Computed values

Crystal, Symmetry, Functional, V/N [Å3/atom], measured
BeGa2S4, "I-4, #82", DFT-r2SCAN, 19.2, -
KTlWO4, "P212121, #19", r²SCAN+rVV10, 18.4, -
Cs2MoO4, "Fd-3m, #227", DFT-r2SCAN, 22.5, Cs2MoO4 (Pnma): volume = 23.15 Å³/atom (diffraction)
AcAu2, P6/mmm, DFT-PBE, 26.7, -
Rb2TeSe4, "C2/m, #12", r²SCAN+rVV10, 31.9, -
Li2BeB, "P21/m, #11", DFT-PBE, 12.8, -
orthorhombic SrH2, -, r²SCAN+rVV10, 14.6, "volume = 14.93 Å³/atom (293 K, diffraction)"
Pb2BiCl, "P63/mmc, #194", r²SCAN+rVV10, 32.3, -